We ran PBE0 on Tl<sub>2</sub>Hg<sub>3</sub>Se<sub>4</sub> [C2/c, monoclinic] and found that its computed direct gap E<sub>g</sub>^dir is 2.90 eV. As measured, Tl2Hg3Se4 (C2/c) has an optical gap of 1.57 eV (at an unstated temperature).
We ran r2SCANh on C [Fd-3m] (on the r2SCAN structure) and found that its computed direct gap E<sub>g</sub>^dir is 6.67 eV. Measurements on it find a smallest direct gap of 7.3 eV (diamond, Γ25'v to Γ15c).
We ran CAM-B3LYP on orthorhombic perovskite SrZrO<sub>3</sub> [Pnma, orthorhombic] (geometry: r2SCAN) and found that its computed direct gap E<sub>g</sub>^dir is 8.60 eV.
We ran PBE0 on TaCl<sub>3</sub> [C2/m, monoclinic] and found that its computed direct gap E<sub>g</sub>^dir is 2.16 eV.
When Tl2SnS3 [C2/m] (on the r2SCAN+rVV10 structure) is calculated with G0W0@HSE06, the computed direct gap E<sub>g</sub>^dir is 2.02 eV. Experiment gives it a band gap of 1.44 eV (monoclinic).
We ran HSE06 with spin-orbit coupling on Na<sub>2</sub>ZnGe<sub>2</sub>Se<sub>6</sub> [I4/mcm, tetragonal] (r2SCAN+rVV10 optimized structure) and found that its computed direct gap E<sub>g</sub>^dir is 2.38 eV.
When K<sub>3</sub>SmGa<sub>3</sub>B<sub>12</sub>S<sub>12</sub>I [P6<sub>3</sub>22, hexagonal] (geometry: r2SCAN) is calculated with CAM-B3LYP (remark: 4f levels left out), the computed direct gap E<sub>g</sub>^dir is 6.40 eV. In experiments on it, the optical gap is 2.35 eV (diffuse reflectance).
We ran CAM-B3LYP on Cu2CdSiS4 [Pmn21] (on the r2SCAN structure) and found that its computed direct gap E<sub>g</sub>^dir is 5.14 eV. As measured, it has a band gap of 2.45 eV (orthorhombic).
When Li<sub>2</sub>In<sub>2</sub>GeS<sub>6</sub> [Cc, monoclinic] (geometry: r2SCAN) is calculated with evGW0, the computed direct gap E<sub>g</sub>^dir is 3.97 eV. Experimentally, it has a band gap of 3.45 eV.
When SrCd<sub>2</sub>Sb<sub>2</sub> [P-3m1, trigonal] is calculated with r2SCANh, the computed direct gap E<sub>g</sub>^dir is 0.78 eV.
When InAlP<sub>2</sub> [I-42d, tetragonal] (geometry: r2SCAN) is calculated with HSE06 with spin-orbit coupling, the computed direct gap E<sub>g</sub>^dir is 2.33 eV. Experiment gives Al0.5In0.5P (alloy, F-43m) a smallest direct gap of 2.61 eV (film, 6e+17 carriers per cm³, p-type cladding layer in laser structure, photoreflectance).
When Hg3AsS4Cl [P63mc] is calculated with HSEsol, the computed direct gap E<sub>g</sub>^dir is 2.75 eV.
When antiferroelectric orthorhombic NaNbO<sub>3</sub> [Pbcm, orthorhombic] (geometry: r2SCAN) is calculated with G0W0@PBE, the computed direct gap E<sub>g</sub>^dir is 4.11 eV. As measured, it has a smallest direct gap of 4.45 eV (295 K, spectroscopic ellipsometry).
When tetragonal TlS [I4/mcm] (on the r2SCAN+rVV10 structure) is calculated with LC-ωPBE, the computed direct gap E<sub>g</sub>^dir is 5.65 eV. In experiments on TlS (α-NaFeO2 type, R-3m), the optical gap is 1.0 eV (normal conditions, approximate, optical absorption).
When hexagonal ZnS (geometry: r2SCAN) is calculated with evGW0, the computed direct gap E<sub>g</sub>^dir is 3.97 eV. When ZnS (P63mc) is measured, the band gap is 3.91 eV (2H, 2 K, gap at Gamma).
We ran HISS on Ba4Ge3S9Cl2 [P63] (on the r2SCAN+rVV10 structure) and found that its computed direct gap E<sub>g</sub>^dir is 4.34 eV. Experimentally, Ba4Ge3S9Cl2 (P63) has a band gap of 2.91 eV (hexagonal).
When scheelite-type KIO<sub>4</sub> is calculated with r2SCAN0, the computed direct gap E<sub>g</sub>^dir is 5.84 eV.
We ran DD-RSH-CAM with spin-orbit coupling on BiCu3S3 [P212121] (on the r2SCAN structure) and found that its computed direct gap E<sub>g</sub>^dir is 1.78 eV. Experiment gives BiCu3S3 (P212121) a smallest direct gap of 1.18 eV (film, 80 K, optical absorption onset).
When Cs<sub>2</sub>AgSbCl<sub>6</sub> double perovskite [Fm-3m, cubic] is calculated with B3LYP, the computed direct gap E<sub>g</sub>^dir is 3.69 eV.
We ran HSEsol on elpasolite Cs<sub>2</sub>NaFeCl<sub>6</sub> and found that its computed direct gap E<sub>g</sub>^dir is 3.10 eV. As measured, it has a band gap of 2.48 eV (cubic ordered double perovskite, single crystal, 90 K, optical absorption).
We ran HSEsol on cubic BaSnO<sub>3</sub> [Pm-3m, cubic] and found that its computed direct gap E<sub>g</sub>^dir is 3.29 eV. In the lab, BaSnO3 (Pm-3m) shows a smallest direct gap of 3.1 eV (cubic perovskite, single crystal, optical transmission).
When rock-salt VO (structure from r2SCAN with a Hubbard U correction) is calculated with HISS, the computed direct gap E<sub>g</sub>^dir is 4.98 eV.
We ran HSE06+D3 on Ag<sub>3</sub>CuS<sub>2</sub> [I4<sub>1</sub>/amd, tetragonal] and found that its computed direct gap E<sub>g</sub>^dir is 0.80 eV. Experiment gives it a band gap of 1.05 eV (room-temperature tetragonal, powder, 300 K, diffuse reflectance).
We ran PBE0 on BaTi<sub>5</sub>O<sub>11</sub> [P2<sub>1</sub>/c, monoclinic] and found that its computed direct gap E<sub>g</sub>^dir is 5.13 eV.
When vacancy-ordered double perovskite Rb<sub>2</sub>TeBr<sub>6</sub> [Fm-3m, cubic] (r2SCAN+rVV10 optimized structure) is calculated with B3LYP, the computed direct gap E<sub>g</sub>^dir is 3.15 eV.
We ran DFT (LDA) on defect chalcopyrite ZnIn<sub>2</sub>Te<sub>4</sub> and found that its computed direct gap E<sub>g</sub>^dir is 0.84 eV. When it is measured, the smallest direct gap is 1.87 eV (reflectivity).
We ran QSGW with the vertex on α-GeSe [Pnma, orthorhombic] (r2SCAN+rVV10 optimized structure) and found that its computed direct gap E<sub>g</sub>^dir is 1.64 eV. When GeSe (Pnma) is measured, the smallest direct gap is 1.21 eV (orthorhombic layered, 300 K, photoreflectance).
When rock-salt RbI [Fm-3m] (on the r2SCAN+rVV10 structure) is calculated with G0W0@r2SCAN, the computed direct gap E<sub>g</sub>^dir is 6.53 eV. When it is measured, the band gap is 6.1 eV (rocksalt).
When calcite-type FeBO<sub>3</sub> [R-3c, rhombohedral] (structure from r2SCAN with a Hubbard U correction) is calculated with hybrid DFT (HSE06), the computed direct gap E<sub>g</sub>^dir is 3.67 eV.
When K2ReH9 [P-62m] is calculated with DFT (r2SCAN), the computed direct gap E<sub>g</sub>^dir is 5.76 eV.
We ran evGW0 on defect chalcopyrite ZnGa<sub>2</sub>S<sub>4</sub> (geometry: r2SCAN) and found that its computed direct gap E<sub>g</sub>^dir is 4.17 eV.
When Ba<sub>2</sub>GdInSe<sub>5</sub> [Cmc2<sub>1</sub>, orthorhombic] is calculated with hybrid DFT (HSE06), the computed direct gap E<sub>g</sub>^dir is 2.08 eV. Experiment gives Ba2GdInSe5 (Cmc21) a band gap of 2.24 eV (diffuse reflectance).